First-principles data

## MoIn4 intermetallic (space group Im-3m)
DFT (LDA) results
volume: 24.2 Å³/atom

## magnesium zinc oxide MgZn2O3 (space group I-4m2), (110) plane strained biaxially by -2.25%
DFT-HSE06 results
calculated smallest direct gap: 3.155 eV
measured: MgZn2O3 (alloy, P63mc): band gap = 3.99 eV (film, optical transmission)